At the optB86b-vdW level, orthorhombic YbCl₂ (Pbca, #61) shows a lattice constant a of 6.604 Å, a lattice constant b of 12.831 Å and a lattice constant c of 6.894 Å. Measurements on YbCl2 (Pbca) find a = 6.7, b = 13.18, c = 6.96 Å (diffraction, on the paper's own axes).

According to vdW-DF3-opt2, C15 Ir₂La has a lattice constant a of 7.686 Å. As measured, Ir2La (Fd-3m) has a = 7.688 Å (C15 Cu2Mg type).